Simulation summary

formula; space group; case; expt.; functional; result
trigonal NiGe6; P-3m1; -; -; r²SCAN; net magnetic moment 0.0 μB per atom
triclinic K4PbO4; P-1; -; -; HSE; calculated band gap 3.2 eV
awaruite (FeNi3); -; -; saturation moment per atom 1.183 μB (magnetic induction); r²SCAN; net magnetic moment 1.3 μB per atom
cubic Fe4Ru5Rh3Sn4; P-43m; -; -; r²SCAN; "density 10.54 g/cm³; cohesive energy 5.20 eV/atom; states at Fermi level 0.198 per eV per atom"
ZnGa2Se4; P21/m; (001) surface; -; r2SCAN+rVV10; surface energy 0.1 J/m²
orthorhombic SrMn2P2; Pnma; -; -; r2SCAN+rVV10; "density 4.29 g/cm³; energy above competing phases 43 meV/atom; cohesive energy 4.15 eV/atom"
B2SO6; Ibam; -; -; HSE; volume 10 Å³ per atom
triclinic Na3MgTaO5; P-1; -; -; r2SCAN+rVV10; formation energy -2.6 eV per atom
tetragonal OsV2O6; P-42_1m; -; -; r²SCAN; formation energy -2.1 eV per atom
Ge3WN4; P-1; -; -; r²SCAN; "density 6.64 g/cm³; energy above competing phases 19 meV/atom; cohesive energy 5.09 eV/atom; states at Fermi level 0.04 per eV per atom"
hexagonal Fe6BeSi; P-6m2; -; -; r²SCAN; "largest atomic moment 2.54 μB; magnetisation 1.88 T; size of the spin polarisation at Fermi level 38 %; lead of parallel spins over the best other order 74 meV per magnetic atom"
monoclinic CdAlGeAs3; C2; -; -; r2SCAN+rVV10; volume 24 Å³ per atom
triclinic Li2Mn(CO3)2(O2); P-1; -; -; r2SCAN+U; "density 2.82 g/cm³; energy above competing phases 94 meV/atom"
monoclinic Li5Co5Fe2Al2O14; P2/m; -; -; r2SCAN+U; "shear modulus 91 GPa; Young's modulus 230 GPa"
orthorhombic Mg2MnRuN4; C222_1; -; -; r²SCAN; net magnetic moment 0.0 μB per atom
tetragonal Li2WS4; I-42m; -; -; r2SCAN+D4; calculated least direct gap 2.37 eV